Calculated properties

With PBE, we obtain for B8CrW (C2/m, monoclinic) (biaxially strained by +3.6% in the (001) plane) a calculated band-gap energy of 0.00 eV. Calculations on YCrO3 (Pnma) (-2% biaxial strain in the (100) plane) with r2SCAN (remark: not the ground state) yield a calculated band-gap energy of 1.91 eV. With rVV10, we obtain for a 2D sheet of SeTeZr a calculated band-gap energy of 0.00 eV. Calculations on MgGeO3 (Cm) (+1% uniaxial strain along [100], other dimensions held) with PBEsol yield a calculated band-gap energy of 0.26 eV. In the lab, unstrained MgGeO3 (Pbca) shows an optical gap of 5.68 eV (polycrystal, 295 K, diffuse reflectance).